DFT results

According to PBEsol, lithium niobate-type ZnGeO<sub>3</sub>(11-20) surface (film thickness 5.0 Å) has a calculated lowest direct bandgap of 1.301 eV.
At the LAK level, perovskite MgGeO<sub>3</sub> shows a calculated lowest direct bandgap of 4.197 eV. Experiment gives MgGeO3 (Pbca) an optical gap of 5.68 eV (polycrystal, 295 K, diffuse reflectance).
According to HSE06@PBE, a sheet of PbCdTe2 in R3m (1 layer) (remark: doubtful: the k-mesh, or the interpolation on it, may be too coarse) has a calculated lowest direct bandgap of 1.643 eV.
According to HSE06, a two-dimensional crystal of InGaSe<sub>2</sub> in R3m (3-layer) has a calculated lowest direct bandgap of 1.570 eV.
At the HSE06@PBE level, a two-dimensional crystal of Sb<sub>4</sub>S<sub>3</sub>Se<sub>3</sub> in P2/m (1L nanosheet) shows a calculated lowest direct bandgap of 1.194 eV. Measurements on Sb4S3Se3 (alloy, Pnma) find a band gap of 1.33 eV (nanostructure, optical absorption).
According to r2SCAN+D4, a two-dimensional crystal of 3R-GaSe (3-layer) has a calculated lowest direct bandgap of 1.840 eV. In the lab, GaSe (R3m) shows a band gap of 3.5 eV (film, doped, 1 layer, 77 K, Scanning tunnelling spectroscopy).
According to PBE+D3(BJ), a two-dimensional crystal of Hf<sub>3</sub>ZrSe<sub>8</sub> in P2/m (1L nanosheet) has a calculated lowest direct bandgap of 0.451 eV.
According to WC, K<sub>2</sub>Se<sub>3</sub>(110) surface in Cmc2<sub>1</sub> (film thickness 6.0 Å) has a calculated lowest direct bandgap of 1.360 eV.
According to PBE, ZrSiO<sub>4</sub>(100) surface in I-4m2 (film thickness 9.3 Å) has a calculated lowest direct bandgap of 2.974 eV.
According to optB88-vdW, HfZrS4 in C2/m has a calculated lowest direct bandgap of 0.730 eV.
According to PBE+D3(BJ), t-barium tin tetrafluoride has a calculated lowest direct bandgap of 3.546 eV.
According to PBE0@PBE, CdZnSSe(11-20) surface in P3m1 (film thickness 4.0 Å) has a calculated lowest direct bandgap of 4.268 eV. In experiments on Cd0.5Zn0.5S0.5Se0.5 (wurtzite, P63mc), the band gap is 2.43 eV (film, 300 K, optical transmission).
At the HSEsol level, SnSi<sub>2</sub>Ge<sub>3</sub>(010) surface in Imm2 (6.1 Å film with H-terminated surfaces) shows a calculated lowest direct bandgap of 1.677 eV.
According to PBE0, rhombohedral LaAlO<sub>3</sub> in R-3c has a calculated lowest direct bandgap of 6.302 eV. Measurements on it find a band gap of 5.6 eV (single crystal, optical measurement).
According to HSE06, the (110) surface of CsCl-type CsI in Pm-3m (6.6 Å film) has a calculated lowest direct bandgap of 4.319 eV. In experiments on bulk CsI (Pm-3m), the band gap is 6.2 eV.
According to HSE03, ZrSnS<sub>4</sub> in P2/m has a calculated lowest direct bandgap of 1.082 eV.
According to PBE+D3(BJ), Nb<sub>2</sub>O<sub>5</sub> in P2<sub>1</sub>/m has a calculated lowest direct bandgap of 2.903 eV. In experiments on Nb2O5 (orthorhombic, Pbam), the band gap is 3.5 eV.
At the HSE06@PBE level, the (110) surface of zinc-blende SnC in F-43m (7.2 Å film, hydrogen-capped) shows a calculated lowest direct bandgap of 2.974 eV.
At the HSE06 level, a (11-20)-oriented film of Al<sub>2</sub>CTe (thickness ≈ 7 Å, indices referred to the ordered cell) shows a calculated lowest direct bandgap of 1.577 eV.
According to PBE+D3(BJ), a two-dimensional crystal of Pt<sub>2</sub>Se<sub>3</sub>Te in P3m1 (1L nanosheet) (remark: doubtful: the gap is so narrow that the bands may be crossed or inverted) has a calculated lowest direct bandgap of 0.629 eV.
According to GLLB-SC, wurtzite CdS(11-20) surface (film thickness 12.4 Å) has a calculated lowest direct bandgap of 3.174 eV. In experiments on bulk CdS (P63mc), the band gap is 2.42 eV.
According to PBEsol+D3, a two-dimensional crystal of Al<sub>2</sub>SeS in R3m (4-layer) has a calculated lowest direct bandgap of 2.342 eV.
According to HSE06@PBE, LiBiO<sub>3</sub> in R-3c has a calculated lowest direct bandgap of 1.522 eV. As measured, LiBiO3 (Pccn) has an optical gap of 1.7 eV (diffuse reflectance).
According to PBEsol, the (100) surface of Mg4ZnO5 in C2/m (12.9 Å film) has a calculated lowest direct bandgap of 0.189 eV.